{"compound": "MnAu", "space_group": "Pm3̄m, #221", "system": "with the lattice vectors of MnPd", "observed": "unstrained MnAu (distorted CsCl type, P4/mmm): ordered moment = 3.5 μB (for Mn)", "method": "DFT-LDA", "density of states within about 0.4 eV of the Fermi level [states/eV per atom]": 0.692, "largest spin moment on one atom [μB]": 3.236}
{"compound": "Al₄SeS₃", "space_group": "P6̄m2, #187", "method": "PBE+D3(BJ)", "mean electron mass [electron masses]": 0.53}
{"compound": "SiO₂", "space_group": "Fddd, #70", "system": "-0.5% (001) biaxial strain", "observed": "unstrained SiO2 (quartz, P3121): band gap = 9.0 eV (approximate)", "method": "DFT (r2SCAN)", "calculated band gap [eV]": 6.32}
{"compound": "CaPbTi₂O₆", "space_group": "P4mm, #99", "system": "ε_[110] = -2.4%, uniaxial", "method": "PET-OMAD-S (machine-learned potential)", "volume [Å³ per atom]": 12.3}
{"compound": "Bi₂O₃", "space_group": "P3̄m1, #164", "observed": "Bi2O3 (bismite, P21/c): density = 9200 kg/m³ (298 K)", "method": "DFT (r2SCAN)", "density [g/cm³]": 10.07, "mean distance to the nearest neighbour [Å]": 2.374, "lattice constant a [Å]": 3.864, "lattice constant c [Å]": 5.942, "shortest distance from Bi to another atom [Å]": 2.302}
{"compound": "RbBr", "space_group": "Pm3̄m, #221", "system": "+1% (001) biaxial strain", "observed": "unstrained RbBr (Fm-3m): volume = 40.65 Å³/atom (diffraction)", "method": "optB88-vdW", "volume [Å³ per atom]": 35.5}
{"compound": "Cr3Ga9C5", "space_group": "Amm2", "method": "DFT (PBE)", "lattice constant a [Å]": 3.235, "lattice constant b [Å]": 14.65, "lattice constant c [Å]": 9.867}
{"compound": "In₂O₃", "space_group": "C2/m, #12", "system": "+2% biaxial strain in (100), no Poisson relaxation", "method": "PET-OMAD-S+D3(BJ) (machine-learned potential)", "energy relative to the unstrained cell [meV/atom]": 10.41, "mean in-plane stress, positive in tension [GPa]": 6.107}
{"compound": "Pb₂Cd₄Se₃Te₃", "space_group": "P3m1, #156", "method": "HSE06@PBE", "calculated smallest direct gap [eV]": 1.096}
{"compound": "Sc₃NSe₃", "space_group": "P6̄2m, #189", "system": "[112̄0] axis strained by +3%, remaining dimensions unchanged", "method": "DFT (PBEsol)", "mean distance to the nearest neighbour [Å]": 2.328, "shortest distance from N to its first shell of neighbours [Å]": 1.922, "longest distance from N to its first shell of neighbours [Å]": 1.927}
{"compound": "Ir₂PtNiSi₄", "space_group": "Pm, #6", "system": "+1.2% (100) biaxial strain", "method": "DFT (PBEsol)", "longest distance from Pt to its first shell of neighbours [Å]": 3.012, "strain normal to the (100) plane [%]": -0.737}
{"compound": "wurtzite LiI", "observed": "LiI (P63mc): optical gap = 6.12 eV (film, exciton spectrum)", "method": "GW (G0W0@PBE)", "calculated smallest direct gap [eV]": 6.571}